Relaxed structures from a DFT study of vanadium (V, which isn't a vacancy) on Pb's site in PbZrO3 (Pbam)

They can include metastable forms and reference structures, such as a clean host or a free molecule. Learned potentials proposed many of the starting structures, and made any amorphous part.

A periodic cell (O48Pb15VZr16, charge +1, net moment 2 μB), relaxed in HSE06 with forces of up to 0.16 eV/Å left:
80
Lattice="-5.9157 0 8.2202 5.9157 0 8.2202 0 11.8259 0" pbc="T T T"
O 0.032 2.94 1.665
Zr -1.397 7.369 2.038
O -0.266 9.115 1.952
Zr 1.41 4.379 2.082
O 0.051 5.945 2.282
O 0.296 0.38 2.631
V 0.601 1.61 4.1
O -1.327 1.901 4.107
O 1.357 3.494 4.11
Pb -1.817 4.545 4.105
Pb 1.778 7.398 4.105
O -1.668 7.746 4.107
O 1.346 9.999 4.107
Pb -1.141 10.174 4.103
O 0.301 0.39 5.579
O 2.965 5.796 5.679
O -2.908 5.869 5.854
O 0.052 5.946 5.934
Zr 1.41 4.38 6.129
Zr 1.58 10.414 6.117
O -2.808 11.715 6.067
O 3.147 11.671 6.058
Zr -1.558 1.481 6.209
Zr 4.382 1.458 6.151
Zr -1.395 7.37 6.176
Zr -4.342 10.383 6.182
O -0.267 9.116 6.262
O -2.862 3.004 6.447
O -3.187 8.679 6.363
O 2.719 8.705 6.354
O 3.065 2.983 6.476
O 0.025 2.951 6.562
O -1.164 1.053 8.207
O 4.752 1.055 8.228
Pb -4.734 1.614 8.221
Pb 1.181 1.614 8.216
Pb -1.78 4.33 8.216
Pb 4.129 4.337 8.211
O 1.72 4.76 8.183
O -1.759 7.132 8.229
O 4.157 7.132 8.205
Pb -4.136 7.475 8.204
Pb 1.78 7.48 8.229
Pb 4.697 10.305 8.162
O 1.164 10.608 8.177
O -4.199 4.756 8.252
Pb -1.216 10.307 8.273
O -4.751 10.606 8.256
O 0.114 2.883 9.988
O -2.847 2.985 9.96
O 3.055 3.006 9.986
O -3.198 8.703 10.082
O 2.732 8.683 10.069
O -0.201 9.008 10.121
Zr 4.355 1.481 10.224
Zr -1.532 1.456 10.284
Zr 1.41 4.468 10.261
Zr -1.431 7.398 10.291
Zr -4.335 10.414 10.317
Zr 1.572 10.383 10.253
O -2.771 11.674 10.376
O 3.107 11.715 10.367
O -0.041 5.906 10.46
O 0.123 0.052 10.614
O 3.006 5.872 10.581
O -2.955 5.798 10.757
Pb 1.135 1.46 12.328
O -1.277 1.767 12.328
O 1.596 4.123 12.327
Pb -1.594 4.596 12.324
Pb 1.818 7.515 12.332
O -1.648 7.728 12.327
O 1.416 10.023 12.327
Pb -1.096 10.334 12.332
O 0.123 0.051 14.039
O -0.037 5.908 14.195
Zr 1.411 4.468 14.393
Zr -1.432 7.396 14.363
O -0.204 9.011 14.53
O 0.116 2.881 14.665

A periodic cell (O48Pb15VZr16, net moment 3 μB), relaxed in HSE06 with forces of up to 0.13 eV/Å left:
80
Lattice="-5.9157 0 8.2202 5.9157 0 8.2202 0 11.8259 0" pbc="T T T"
O 0.054 2.965 1.61
O -0.241 9.099 1.909
Zr -1.459 1.479 2.084
Zr 1.419 4.406 2.107
Zr -1.383 7.385 2.053
O 0.074 5.969 2.222
O 0.225 0.225 2.573
Pb 1.817 7.476 4.043
O -1.345 1.869 4.137
O 1.509 3.789 4.087
Pb -1.845 4.488 4.148
O -1.644 7.7 4.109
O 1.375 9.961 4.107
Pb -1.085 10.378 4.098
V 0.694 1.679 4.467
O 0.051 0.057 5.696
O 2.955 5.838 5.731
O -2.951 5.899 5.819
O -0.018 5.867 6
O 2.981 11.817 6.03
Zr 1.435 4.435 6.134
Zr 1.544 10.396 6.133
O -2.919 11.781 6.063
Zr -1.578 1.448 6.213
Zr 4.378 1.449 6.171
Zr -1.395 7.382 6.168
Zr -4.366 10.354 6.176
O 0.251 2.721 6.293
O 3.151 3.048 6.43
O -2.778 3.073 6.421
O -3.15 8.711 6.377
O 2.753 8.723 6.379
O -0.19 9.015 6.357
O 4.761 1.072 8.227
O -1.138 1.157 8.222
Pb -4.737 1.597 8.225
Pb 1.218 1.586 8.248
Pb -1.819 4.378 8.247
O 1.701 4.673 8.198
O -4.133 4.778 8.228
O -1.778 7.101 8.233
O 4.156 7.133 8.212
Pb -4.137 7.496 8.244
Pb 1.796 7.501 8.229
Pb 4.724 10.287 8.198
O -4.742 10.605 8.245
O 1.196 10.637 8.211
Pb 4.153 4.313 8.266
Pb -1.171 10.283 8.28
O -2.831 3.012 9.968
O 3.109 3.017 10.018
O 0.162 2.841 10.064
O -3.198 8.691 10.103
O 2.744 8.697 10.063
O -0.197 9.017 10.091
Zr -1.534 1.478 10.294
Zr 1.423 4.454 10.272
Zr -1.411 7.38 10.288
Zr 1.6 10.395 10.276
Zr -4.351 10.456 10.317
O -2.762 11.684 10.342
O 0.004 5.92 10.445
O 3.118 11.739 10.393
O 0.104 0.035 10.617
O 2.998 5.88 10.578
O -2.915 5.823 10.683
O -1.29 1.77 12.335
O 1.629 4.109 12.339
Pb 1.858 7.453 12.317
O -1.646 7.717 12.327
O 1.388 10.019 12.325
Pb -1.084 10.359 12.29
Pb 1.125 1.499 12.35
Pb -1.73 4.523 12.368
O 0.042 11.822 14.027
O -0.052 5.882 14.201
Zr 1.408 4.479 14.399
Zr -1.427 7.397 14.376
O 0.19 2.83 14.636
O -0.175 8.98 14.558

A periodic cell (O48Pb15VZr16, charge -1, net moment 4 μB), relaxed in HSE06:
80
Lattice="-5.9157 0 8.2202 5.9157 0 8.2202 0 11.8259 0" pbc="T T T"
O -0.041 8.828 1.74
O 0.243 2.719 1.999
Zr 1.448 4.443 2.043
Zr -1.392 7.38 2.045
O -0.198 11.568 2.149
O -0.092 5.786 2.235
O -1.387 1.347 4.107
V 0.309 2.568 4.105
O 1.72 4.064 4.107
Pb -1.747 4.603 4.108
Pb 1.88 7.373 4.109
O -1.657 7.64 4.107
O 1.283 10.092 4.107
Pb -1.12 10.579 4.107
O 2.887 5.945 5.809
O -3.058 5.981 5.888
O -0.09 5.789 5.978
O 2.948 0.024 6.081
Zr 4.356 1.466 6.143
Zr 1.574 10.393 6.138
O -0.197 11.57 6.067
O -3.056 0.087 6.181
Zr -1.525 1.463 6.191
O 0.24 2.722 6.212
Zr 1.449 4.443 6.17
Zr -1.393 7.38 6.17
Zr -4.373 10.364 6.161
O -2.731 3.107 6.338
O 3.214 3.141 6.383
O -3.03 8.817 6.43
O 2.821 8.766 6.386
O -0.043 8.83 6.476
Pb -1.134 10.342 8.048
O -1.155 1.245 8.245
O 4.76 1.24 8.19
Pb -4.683 1.476 8.152
Pb -1.776 4.391 8.204
Pb 4.139 4.391 8.227
O -4.168 4.647 8.226
O 1.747 4.649 8.208
O -1.753 7.035 8.225
O 4.162 7.037 8.211
Pb -4.117 7.531 8.221
Pb 1.798 7.532 8.215
O -4.695 10.648 8.211
O 1.222 10.649 8.223
Pb 1.233 1.474 8.277
Pb 4.782 10.341 8.385
O -3.093 8.767 10.047
O 2.887 8.818 10.007
O 0.265 2.737 10.113
O -2.697 3.145 10.055
O 3.188 3.109 10.097
O -0.061 8.89 10.062
Zr 4.391 1.462 10.242
O 2.857 0.09 10.257
Zr -1.561 1.464 10.291
Zr 1.407 4.452 10.281
Zr -1.392 7.395 10.265
Zr -4.342 10.392 10.296
Zr 1.542 10.364 10.273
O -2.971 0.025 10.352
O -0.1 5.809 10.389
O 2.856 5.982 10.546
O -3.03 5.947 10.626
O -0.053 11.761 10.637
Pb 1.14 1.563 12.321
O -1.291 1.817 12.327
O 1.551 4.123 12.327
Pb -1.782 4.441 12.323
Pb 1.862 7.38 12.328
O -1.639 7.674 12.327
O 1.384 10.032 12.327
Pb -1.084 10.41 12.329
O -0.052 11.762 14.019
O -0.097 5.812 14.266
Zr 1.406 4.452 14.372
Zr -1.392 7.394 14.39
O 0.261 2.741 14.546
O -0.062 8.892 14.591

A periodic cell (O48Pb15VZr16, charge -2, net moment 3 μB), relaxed in HSE06:
80
Lattice="-5.9157 0 8.2202 5.9157 0 8.2202 0 11.8259 0" pbc="T T T"
O -0.064 8.828 1.793
O 0.307 2.641 1.996
Zr 1.444 4.434 2.094
Zr -1.41 7.377 2.082
O -0.222 11.554 2.103
O -0.115 5.783 2.271
O -1.309 1.302 4.106
V 0.369 2.534 4.106
O 1.856 3.965 4.107
Pb -1.487 4.576 4.108
Pb 1.932 7.436 4.109
O -1.755 7.761 4.107
O 1.253 10.146 4.107
Pb -1.122 10.575 4.108
O 2.869 5.939 5.829
O -0.115 5.785 5.943
O 2.919 0.049 6.077
Zr 4.359 1.452 6.149
Zr 1.444 4.435 6.12
O -3.257 6.184 6.106
Zr -1.411 7.378 6.133
Zr 1.586 10.367 6.147
O -0.219 11.558 6.114
O -3.064 0.114 6.161
Zr -1.532 1.482 6.173
O 0.304 2.646 6.217
Zr -4.369 10.373 6.172
O -2.721 3.148 6.281
O 2.87 8.792 6.263
O 3.236 3.141 6.386
O -0.065 8.83 6.421
O -2.967 8.914 6.478
Pb -4.114 7.437 8.048
Pb -1.154 10.321 7.962
Pb 4.151 4.407 8.138
O -1.183 1.282 8.232
O 4.733 1.277 8.202
Pb -4.696 1.493 8.203
Pb 1.221 1.49 8.224
O 1.714 4.593 8.169
O -1.737 7.074 8.211
O 4.178 7.078 8.224
O -4.685 10.63 8.217
O 1.234 10.63 8.218
Pb -1.764 4.406 8.294
O -4.199 4.59 8.266
Pb 1.801 7.437 8.39
Pb 4.762 10.32 8.471
O 2.947 8.912 9.962
O 0.274 2.727 10.093
O -2.676 3.144 10.052
O 0.009 8.821 10.099
O 3.196 3.148 10.151
Zr -1.402 7.387 10.244
O -3.046 8.792 10.168
O 2.849 0.116 10.277
Zr -1.559 1.451 10.284
Zr 4.385 1.48 10.26
Zr 1.43 4.438 10.283
O -0.168 5.738 10.269
O 2.659 6.182 10.328
Zr -4.331 10.367 10.287
Zr 1.546 10.372 10.263
O -2.998 0.048 10.357
O -3.048 5.939 10.607
O -0.066 11.752 10.653
Pb 1.114 1.577 12.318
O -1.276 1.832 12.327
O 1.34 4.227 12.327
Pb -1.699 4.435 12.323
Pb 1.806 7.327 12.328
O -1.588 7.58 12.327
O 1.389 10.029 12.328
Pb -1.064 10.357 12.329
O -0.066 11.752 14.004
Zr 1.428 4.438 14.369
O -0.167 5.739 14.386
Zr -1.401 7.386 14.411
O 0.269 2.732 14.567
O 0.01 8.82 14.556

A periodic cell (O48Pb15VZr16, charge -3, net moment 4 μB), relaxed in HSE06:
80
Lattice="-5.9157 0 8.2202 5.9157 0 8.2202 0 11.8259 0" pbc="T T T"
O -0.011 3.067 1.704
O -0.155 9.061 1.842
Zr 1.416 4.404 2.041
O 0.288 0.27 2.077
Zr -1.35 7.418 2.062
O 0.149 6.044 2.212
V 0.279 0.262 4.107
O -1.278 1.709 4.107
O 1.677 4.203 4.108
Pb -1.827 4.567 4.107
Pb 1.836 7.223 4.094
O -1.573 7.635 4.108
O 1.555 10.426 4.108
Pb -1.923 10.501 4.109
O 3.046 5.902 5.779
O -2.792 5.829 5.89
O 0.144 6.039 6.01
O 0.285 0.265 6.137
Zr 4.375 1.47 6.12
Zr -1.464 1.504 6.195
Zr 1.415 4.409 6.173
Zr -1.35 7.421 6.151
Zr 1.536 10.352 6.202
O -2.772 11.739 6.216
O -3.193 8.663 6.32
O 3.141 11.687 6.307
O -2.863 3.001 6.435
O 2.772 8.732 6.385
O -0.151 9.058 6.371
O 3.049 3.035 6.45
O -0.01 3.064 6.512
O -4.691 10.641 8.118
O 4.778 1.208 8.18
Pb 1.219 1.351 8.164
Pb -1.766 4.321 8.158
O -4.153 4.825 8.215
O 1.764 4.823 8.22
O -1.733 7.148 8.215
O 4.184 7.146 8.221
Pb -4.124 7.441 8.181
Pb 1.797 7.434 8.247
Pb 4.665 10.381 8.156
O -1.135 1.204 8.255
Pb -4.698 1.348 8.264
Pb 4.151 4.313 8.262
Pb -1.255 10.393 8.27
O 1.223 10.641 8.318
O -2.869 3.035 9.981
O 3.055 3.003 9.999
O -0.274 9.089 10.046
O 0.019 3.007 10.081
O -3.152 8.726 10.063
O 2.718 8.663 10.12
O -2.77 11.681 10.129
Zr 4.451 1.504 10.239
Zr -4.383 10.353 10.233
O 3.14 11.742 10.222
Zr -1.542 1.474 10.312
Zr 1.408 4.421 10.264
Zr -1.387 7.386 10.251
O 0.14 6.058 10.4
Zr 1.524 10.345 10.415
O 0.133 0.134 10.645
O 3.119 5.835 10.552
O -2.869 5.904 10.661
Pb 1.348 1.239 12.327
O -1.626 1.749 12.326
O 1.707 4.287 12.328
Pb -1.859 4.364 12.333
Pb 1.821 7.336 12.321
O -1.606 7.778 12.328
O 0.868 9.696 12.326
Pb -1.345 10.185 12.305
O 0.138 0.137 14.018
Zr 1.525 10.343 14.236
O 0.136 6.055 14.257
Zr 1.406 4.423 14.39
Zr -1.388 7.389 14.4
O 0.017 3.011 14.576
O -0.26 9.079 14.618

A periodic cell (O48Pb15VZr16, charge -3, net moment 2 μB), relaxed in HSE06:
80
Lattice="-5.9157 0 8.2202 5.9157 0 8.2202 0 11.8259 0" pbc="T T T"
O -0.075 8.847 1.808
O 0.282 2.664 1.956
Zr -1.488 1.523 2.067
Zr 1.425 4.4 2.119
Zr -1.408 7.39 2.084
O -0.21 11.573 2.123
O -0.103 5.806 2.289
O -1.399 1.289 4.103
V 0.29 2.575 4.108
O 1.847 3.974 4.105
Pb -1.504 4.624 4.126
Pb 1.931 7.415 4.086
O -1.763 7.793 4.105
O 1.251 10.144 4.107
Pb -1.151 10.593 4.104
O 2.887 5.94 5.813
O -0.116 5.803 5.938
O 2.91 0.043 6.073
Zr 4.346 1.442 6.147
Zr -1.487 1.523 6.141
Zr 1.42 4.403 6.09
O -3.269 6.21 6.103
Zr -1.412 7.399 6.128
Zr 1.575 10.357 6.141
O -0.222 11.568 6.088
O -3.078 0.111 6.191
Zr -4.362 10.383 6.177
O 0.29 2.656 6.264
O -2.726 3.173 6.306
O 2.865 8.793 6.278
O 3.224 3.133 6.386
O -0.068 8.843 6.406
O -2.968 8.922 6.48
Pb -1.18 10.387 7.949
Pb -4.12 7.409 8.044
Pb 4.119 4.406 8.143
O 4.75 1.234 8.172
Pb -4.689 1.481 8.158
O 1.733 4.644 8.172
O -1.738 7.09 8.206
O 4.178 7.078 8.226
O -4.705 10.64 8.223
O 1.207 10.638 8.208
O -1.172 1.228 8.256
Pb 1.22 1.481 8.264
Pb -1.796 4.404 8.293
O -4.19 4.644 8.258
Pb 1.806 7.397 8.38
Pb 4.738 10.386 8.492
O -2.708 3.121 10.03
O 2.936 8.904 9.952
O 0.252 2.755 10.078
O 3.178 3.158 10.124
O -0.022 8.855 10.137
O 2.864 0.087 10.232
Zr -1.405 7.392 10.238
O -3.061 8.787 10.177
Zr 1.561 10.382 10.25
Zr -1.562 1.453 10.284
Zr 1.426 4.439 10.28
O -0.147 5.772 10.277
O 2.667 6.189 10.333
Zr -4.338 10.365 10.292
O -2.984 0.029 10.37
O -3.024 5.939 10.614
O -0.046 11.775 10.664
Pb 1.111 1.542 12.346
O -1.276 1.842 12.326
O 1.362 4.25 12.326
Pb 1.8 7.337 12.318
O -1.59 7.594 12.327
O 1.413 10.047 12.324
Pb -1.038 10.321 12.296
Pb -1.704 4.477 12.35
O -0.056 11.769 13.982
Zr 1.425 4.447 14.372
O -0.168 5.752 14.369
Zr -1.409 7.399 14.41
O 0.004 8.828 14.533
O 0.271 2.74 14.556

A periodic cell (O48Pb15VZr16, charge +3), relaxed in DD-RSH-CAM with forces of up to 0.11 eV/Å left:
80
Lattice="-5.9157 0 8.2202 5.9157 0 8.2202 0 11.8259 0" pbc="T T T"
O -0.055 11.75 1.748
Zr 1.457 4.496 2.031
Zr -1.397 7.324 2.036
O -0.2 8.966 2.033
O 0.02 5.898 2.224
O 0.177 2.813 2.378
Pb 1.82 7.427 3.928
O 1.67 1.288 4.109
V 0.592 2.397 4.131
O 1.523 4.004 4.135
Pb -1.927 4.639 4.066
O -1.637 7.66 4.11
Pb -1.129 9.985 4.091
O 1.242 10.212 4.14
O -1.074 1.495 4.155
O 2.932 5.835 5.773
O -2.982 5.948 5.798
O 0.188 2.78 5.897
Zr 4.24 1.354 6.144
O -0.02 5.917 6.125
O -2.912 0.036 6.166
Zr -1.683 1.607 6.198
O 3.208 3.123 6.245
Zr 1.417 4.537 6.23
Zr -1.39 7.397 6.222
O -3.179 8.731 6.166
O -0.244 9.098 6.151
Zr 1.656 10.17 6.187
Zr -4.339 10.419 6.154
O -2.835 3.112 6.288
O 2.773 8.634 6.308
O 2.963 11.699 6.288
Pb -4.873 1.47 8.005
O -1.176 1.545 8.135
O 4.631 1.698 8.239
O -4.232 4.539 8.236
O 1.712 4.498 8.224
O 4.159 7.214 8.223
O -1.771 7.37 8.235
O -4.576 10.133 8.213
O 1.18 10.361 8.175
Pb 4.094 4.084 8.252
Pb -4.145 7.773 8.271
Pb 4.849 10.293 8.304
Pb -1.816 4.239 8.364
Pb 1.826 7.522 8.379
Pb -1.199 10.309 8.512
Pb 1.193 1.437 8.604
O 0.008 0.032 10.089
O -2.755 3.09 10.08
O 2.763 8.748 10.117
O -2.833 11.703 10.121
O 2.908 0.037 10.216
O 0.203 2.783 10.246
O 3.127 3.018 10.186
O -3.214 8.715 10.234
O -0.247 9.03 10.235
Zr -1.614 1.437 10.327
Zr 4.377 1.381 10.288
Zr 1.396 4.472 10.292
O -0.031 5.887 10.266
Zr -1.424 7.315 10.283
Zr 1.547 10.371 10.291
Zr -4.376 10.47 10.34
O -2.997 5.893 10.6
O 2.957 5.885 10.575
O -1.246 1.523 12.348
O 1.619 4.157 12.333
O -1.664 7.677 12.321
O 1.247 10.28 12.327
Pb 1.082 1.77 12.386
Pb -1.121 10.03 12.382
Pb 1.841 7.487 12.518
Pb -1.756 4.361 12.614
O -0.094 5.843 14.18
O 0.21 2.831 14.382
Zr 1.384 4.519 14.413
Zr -1.426 7.335 14.401
O -0.19 8.954 14.353
O 0.03 0.044 14.635

A periodic cell (O48Pb15VZr16, charge +2, net moment 1 μB), relaxed in DD-RSH-CAM:
80
Lattice="-5.9157 0 8.2202 5.9157 0 8.2202 0 11.8259 0" pbc="T T T"
O -0.014 2.989 1.556
Zr 1.402 4.368 1.968
Zr -1.368 7.351 2.033
O -0.256 9.111 1.973
O 0.056 5.923 2.267
O 0.296 0.477 2.676
V 0.515 1.587 4.106
O -1.274 1.954 4.107
O 1.248 3.207 4.11
Pb -1.852 4.58 4.105
Pb 1.797 7.31 4.106
O -1.645 7.708 4.107
Pb -1.098 10.1 4.106
O 1.322 10.052 4.107
O 0.296 0.478 5.539
O 2.933 5.776 5.65
O -2.899 5.876 5.889
O 0.056 5.922 5.946
Zr 4.343 1.444 6.143
Zr 1.621 10.366 6.112
O 3.123 11.679 6.062
O -2.822 11.759 6.077
Zr 1.403 4.367 6.243
Zr -1.366 7.35 6.18
O -0.256 9.11 6.24
Zr -4.319 10.423 6.18
Zr -1.578 1.505 6.254
O -3.175 8.699 6.313
O 2.739 8.712 6.343
O -2.86 3.019 6.452
O 3.065 2.995 6.473
O -0.015 2.991 6.662
Pb -4.78 1.625 8.144
Pb 4.759 10.251 8.149
O -1.179 1.083 8.219
O 4.738 1.082 8.216
Pb -1.764 4.316 8.207
Pb 4.148 4.32 8.224
O -4.21 4.739 8.236
O 1.706 4.738 8.198
O -1.75 7.196 8.227
O 4.166 7.198 8.206
Pb -4.092 7.548 8.153
O 1.182 10.534 8.176
Pb 1.136 1.625 8.292
Pb 1.823 7.553 8.281
Pb -1.156 10.254 8.287
O -4.733 10.532 8.256
O 0.129 2.88 10.023
O -2.85 2.997 9.965
O 3.056 3.02 9.981
O -3.177 8.71 10.092
O 2.744 8.704 10.117
O -0.195 8.991 10.148
Zr 4.337 1.506 10.181
Zr -1.573 1.442 10.293
Zr 1.405 4.486 10.281
Zr -1.42 7.393 10.294
Zr -4.294 10.364 10.322
Zr 1.595 10.423 10.256
O -2.795 11.679 10.371
O 3.093 11.761 10.357
O -0.06 5.889 10.456
O 3.015 5.878 10.544
O 0.115 0.051 10.569
O -2.986 5.777 10.785
Pb 1.076 1.48 12.328
O -1.275 1.72 12.328
O 1.629 4.157 12.327
Pb -1.606 4.602 12.321
Pb 1.857 7.593 12.332
O -1.651 7.687 12.327
O 1.404 10.06 12.327
Pb -1.053 10.295 12.335
O 0.115 0.048 14.083
O -0.055 5.893 14.199
Zr 1.405 4.484 14.372
Zr -1.421 7.389 14.36
O -0.199 8.993 14.501
O 0.13 2.878 14.632

A periodic cell (O48Pb15VZr16, charge +1, net moment 2 μB), relaxed in DD-RSH-CAM:
80
Lattice="-5.9157 0 8.2202 5.9157 0 8.2202 0 11.8259 0" pbc="T T T"
O 0.079 2.888 1.763
Zr -1.391 7.343 2.042
O -0.269 9.098 1.962
Zr 1.399 4.389 2.093
O 0.049 5.935 2.246
O 0.272 0.344 2.643
V 0.564 1.65 4.09
O -1.331 1.911 4.106
O 1.408 3.526 4.111
Pb -1.894 4.498 4.104
Pb 1.815 7.458 4.106
O -1.671 7.707 4.107
O 1.353 9.999 4.106
Pb -1.099 10.167 4.103
O 0.281 0.362 5.561
O 2.967 5.798 5.692
O -2.91 5.867 5.911
O 0.051 5.939 5.968
Zr 1.397 4.39 6.121
Zr 1.58 10.44 6.109
O -2.825 11.737 6.073
O 3.12 11.701 6.072
Zr 4.378 1.445 6.156
Zr -1.556 1.471 6.207
Zr -1.389 7.345 6.171
Zr -4.333 10.414 6.175
O -3.195 8.693 6.33
O 2.718 8.719 6.328
O -0.27 9.102 6.251
O -2.825 3.019 6.42
O 3.104 3.002 6.449
O 0.067 2.908 6.481
O -1.157 1.127 8.205
O 4.76 1.132 8.23
Pb -4.76 1.667 8.217
Pb 1.154 1.667 8.219
Pb -1.85 4.3 8.21
Pb 4.06 4.307 8.219
O 1.717 4.657 8.183
O -1.758 7.218 8.231
O 4.157 7.218 8.203
Pb -4.103 7.575 8.201
Pb 1.811 7.579 8.231
Pb 4.754 10.224 8.152
O -4.735 10.519 8.25
O 1.178 10.523 8.181
O -4.205 4.647 8.254
Pb -1.161 10.229 8.281
O 0.159 2.858 10.041
O -2.807 3.003 9.991
O 3.091 3.023 10.012
O -3.198 8.716 10.107
O 2.724 8.698 10.1
O -0.21 8.996 10.135
Zr 4.351 1.47 10.224
Zr -1.536 1.442 10.279
Zr 1.393 4.492 10.262
Zr -1.429 7.377 10.294
Zr -4.336 10.437 10.322
Zr 1.579 10.412 10.259
O -0.049 5.899 10.444
O -2.802 11.704 10.363
O 3.086 11.736 10.361
O 3.003 5.87 10.526
O 0.103 0.031 10.585
O -2.953 5.799 10.746
Pb 1.086 1.505 12.329
O -1.272 1.732 12.328
O 1.635 4.151 12.327
Pb -1.698 4.543 12.322
Pb 1.848 7.571 12.332
O -1.659 7.717 12.327
O 1.386 10.029 12.327
Pb -1.066 10.297 12.334
O 0.104 0.03 14.069
O -0.043 5.902 14.213
Zr 1.394 4.489 14.393
Zr -1.429 7.373 14.36
O -0.213 8.998 14.515
O 0.159 2.856 14.612

A periodic cell (O48Pb15VZr16, net moment 3 μB), relaxed in DD-RSH-CAM with forces of up to 0.10 eV/Å left:
80
Lattice="-5.9157 0 8.2202 5.9157 0 8.2202 0 11.8259 0" pbc="T T T"
O 0.1 2.924 1.682
O -0.234 9.049 1.909
Zr -1.462 1.461 2.095
Zr 1.406 4.43 2.09
Zr -1.39 7.346 2.061
O 0.053 5.944 2.19
O 0.156 0.132 2.501
Pb 1.845 7.538 4.033
O -1.29 1.867 4.135
O 1.595 3.851 4.099
O -1.659 7.669 4.108
O 1.353 9.978 4.105
Pb -1.052 10.348 4.104
Pb -1.881 4.415 4.17
V 0.752 1.704 4.51
O 0.063 0.067 5.708
O 2.962 5.838 5.787
O -2.942 5.891 5.878
O 2.954 0.017 6.019
O -0.01 5.886 6.035
Zr 1.555 10.415 6.135
O -2.919 11.788 6.065
Zr -1.573 1.431 6.198
Zr 4.376 1.426 6.175
Zr 1.419 4.471 6.151
Zr -1.399 7.359 6.163
Zr -4.365 10.388 6.164
O 0.263 2.748 6.279
O -3.176 8.711 6.324
O 2.75 8.739 6.337
O -0.218 9.027 6.321
O -2.748 3.077 6.371
O 3.177 3.054 6.377
O 4.747 1.18 8.224
O -1.142 1.266 8.209
Pb -4.781 1.656 8.213
Pb -1.864 4.311 8.239
O 1.697 4.534 8.205
O -4.151 4.661 8.226
O -1.766 7.222 8.231
O 4.162 7.238 8.212
Pb -4.1 7.576 8.232
Pb 1.835 7.602 8.242
Pb 4.79 10.188 8.207
O -4.713 10.497 8.237
O 1.218 10.507 8.211
Pb 1.192 1.687 8.261
Pb 4.095 4.262 8.282
Pb -1.114 10.185 8.284
O -2.788 3.029 10.012
O 0.204 2.821 10.122
O 3.143 3.033 10.063
O -3.199 8.698 10.138
O 2.74 8.716 10.105
O -0.211 8.999 10.117
Zr -1.535 1.451 10.277
Zr 1.418 4.489 10.287
Zr -1.409 7.339 10.293
Zr 1.606 10.429 10.281
Zr -4.35 10.46 10.307
O -2.813 11.726 10.347
O 0.009 5.918 10.396
O 3.073 11.781 10.396
O 2.991 5.875 10.514
O 0.072 0.005 10.569
O -2.925 5.834 10.639
Pb 1.078 1.568 12.331
O -1.286 1.745 12.327
O 1.66 4.131 12.339
Pb 1.884 7.524 12.335
O -1.658 7.706 12.326
O 1.353 10.028 12.323
Pb -1.056 10.312 12.28
Pb -1.881 4.42 12.379
O 0.029 11.809 14.072
O -0.027 5.91 14.252
Zr 1.394 4.508 14.396
Zr -1.425 7.37 14.369
O -0.192 8.98 14.544
O 0.208 2.833 14.584

A periodic cell (O48Pb15VZr16, charge -1, net moment 4 μB), relaxed in DD-RSH-CAM:
80
Lattice="-5.9157 0 8.2202 5.9157 0 8.2202 0 11.8259 0" pbc="T T T"
O 0.267 2.721 2.034
O -0.093 5.791 2.018
O -0.16 8.902 1.992
O -0.116 11.609 2.009
Zr -1.416 7.339 2.075
O -1.19 1.276 4.106
V 0.444 2.573 4.106
O 1.694 4.285 4.106
Pb -1.787 4.391 4.128
O -1.733 7.376 4.107
Pb 1.834 7.715 4.104
O 1.282 10.187 4.106
Pb -1.055 10.55 4.097
O -2.684 3.1 6.076
O 3.205 3.103 6.127
Zr -1.416 7.339 6.139
O -3.138 8.733 6.15
O 2.759 8.737 6.084
O -2.947 0.003 6.189
O 2.975 0.013 6.157
Zr -1.507 1.427 6.177
Zr 4.376 1.435 6.181
O 0.271 2.718 6.179
Zr 1.462 4.495 6.186
O -0.101 5.782 6.182
O -0.155 8.896 6.225
Zr -4.385 10.435 6.188
Zr 1.603 10.434 6.16
O -0.119 11.606 6.206
O 2.894 5.921 6.397
O -2.998 5.885 6.47
Pb -1.09 10.167 7.955
Pb -1.871 4.426 8.113
O -1.225 1.528 8.223
O 4.689 1.526 8.212
Pb -4.747 1.762 8.224
Pb 1.169 1.764 8.213
O -4.273 4.119 8.214
O 1.638 4.118 8.22
Pb 1.878 7.542 8.242
Pb -4.037 7.554 8.196
O -1.672 7.595 8.225
O 4.241 7.604 8.209
O -4.629 10.207 8.216
O 1.289 10.212 8.217
Pb 4.045 4.427 8.324
Pb 4.823 10.169 8.478
O -3.016 5.917 10.041
O 2.918 5.887 9.955
O 0.258 2.769 10.23
Zr -4.454 4.498 10.249
O -0.05 5.872 10.182
Zr 1.531 10.434 10.245
O 2.973 11.824 10.247
O -2.938 0.011 10.278
Zr -1.54 1.437 10.254
Zr 4.404 1.434 10.258
O -2.714 3.1 10.306
Zr 1.375 4.499 10.298
Zr -1.409 7.36 10.279
O -3.16 8.734 10.344
O 2.773 8.731 10.289
Zr -4.313 10.436 10.274
O 3.222 3.096 10.352
O -0.142 8.932 10.396
O 0.005 11.799 10.518
Pb 1.106 1.642 12.329
O -1.247 1.744 12.328
Pb -1.805 4.099 12.327
O 1.494 4.322 12.329
O -1.766 7.359 12.327
Pb 1.792 7.796 12.325
O 1.406 10.133 12.328
Pb -1.031 10.243 12.324
O 0.003 11.797 14.138
O -0.141 8.931 14.258
O 0.259 2.769 14.428
Zr 1.368 4.503 14.359
Zr -1.413 7.365 14.376
O -0.059 5.869 14.475
